Simulation summary

DFT (r2SCAN) run on ordered K2Na2OI1.5Cl0.5 [Amm2] finished: volume = 30 Å³ per atom
DFT-PBE run on ScGaAlN3 [Imm2] finished: volume = 10 Å³ per atom
DFT (r2SCAN) run on Na4BaSrCd2Sb4 [Pm] finished: volume = 31 Å³ per atom
DFT (r2SCAN) run on delafossite silver indium oxide [R-3m] finished: volume = 15 Å³ per atom [measured: volume = 14.63 Å³/atom (diffraction)]
revPBE run on Sr2TiSnO6 [Fm-3m] finished: volume = 13 Å³ per atom
DFT-PBEsol run on Hf2ZrN2 [P2/m] finished: volume = 14 Å³ per atom
DFT-PBEsol run on Ag3Sn [Pmmn] finished: volume = 18 Å³ per atom [measured: volume = 18.49 Å³/atom (diffraction)]
vdW-DF-cx run on CsRb3Cl4 [Im-3m] finished: volume = 30 Å³ per atom